Computed values

When B8 Hf3 Nb1 (space group P6/mmm, No. 191) is calculated with PBE, the volume is 9.8 Å³ per atom. We ran PBE on Na1 Se2 Y1 (space group R-3m, No. 166) (biaxial ε_∥ = -2.4%, (0001) plane) and found that its volume is 25.4 Å³ per atom. When rocksalt titanium monocarbide (biaxial ε_∥ = -0.8%, (110) plane) is calculated with MEAM (force field), the volume is 10.7 Å³ per atom. In the lab, unstrained TiC (Fm-3m) shows a volume of 10.13 Å³/atom (diffraction). When Mg1 O2 Zn1 (space group P-6m2, No. 187) (biaxial ε_∥ = +2%, (0001) plane) is calculated with PBEsol, the volume is 11.4 Å³ per atom. When CsCl-type IrAl is calculated with PW91, the volume is 13.8 Å³ per atom. When rocksalt silver(I) bromide (space group Fm-3m, No. 225) is calculated with PET-OMAD-S (machine-learned potential), the volume is 22.9 Å³ per atom. Experiment gives it a volume of 24.07 Å³/atom (diffraction). We ran PBE on CsCl-type MgRh and found that its volume is 15.3 Å³ per atom. In the lab, MgRh (Pm-3m) shows a volume of 14.88 Å³/atom (diffraction). When Li (space group Im-3m) (-2.25% biaxial strain in the (111) plane) is calculated with MEAM (force field), the volume is 21.3 Å³ per atom. As measured, unstrained Li (Im-3m) has a volume of 21.61 Å³/atom (293 K, diffraction). When rutile iridium dioxide (biaxial ε_∥ = -0.75%, (100) plane) is calculated with MACE-MPA-0 (machine-learned potential), the volume is 11.1 Å³ per atom. Experimentally, unstrained IrO2 (P42/mnm) has a volume of 10.68 Å³/atom (diffraction). We ran LDA on Ba (space group Im-3m) (+2.4% uniaxial strain along [111]) and found that its volume is 50.7 Å³ per atom. Experiment gives unstrained Ba (Im-3m) a volume of 63.44 Å³/atom (300 K, diffraction). When InTe (space group Fm-3m) is calculated with LDA, the volume is 28.1 Å³ per atom. As measured, it has a volume of 29.22 Å³/atom (diffraction). We ran PBE on zinc-blende BP (space group F-43m) (at 6 GPa) and found that its volume is 11.4 Å³ per atom. In experiments on BP (F-43m) at ambient pressure, the volume is 11.77 Å³/atom (diffraction). When soda niter (sodium nitrate) (at p = 7.5 GPa) is calculated with r2SCAN, the volume is 10.4 Å³ per atom. Experimentally, NaNO3 (R-3c) at ambient pressure has a volume of 12.50 Å³/atom (diffraction). When RuCoAl2 (space group P4/mmm) is calculated with PET-OMAD-S (machine-learned potential), the volume is 12.3 Å³ per atom. We ran EAM (force field) on Al5 Mg3 (space group Amm2, No. 38) (remark: doubtful: it relaxed to a cell whose proportions differ from the given one's by over 8%) and found that its volume is 19.0 Å³ per atom. We ran r2SCAN on bcc potassium metal and found that its volume is 76.5 Å³ per atom. In experiments on K (Im-3m), the volume is 75.62 Å³/atom (diffraction).